First-principles data

Within SCAN+rVV10, NiCuSb₂ [P-3m1, no. 164] (-1% equibiaxial strain in (11-20)) is found to have a V/N of 17.6 Å³ per atom. Experiment gives unstrained NiCuSb2 (P-3m1) a volume of 18.26 Å³/atom (diffraction).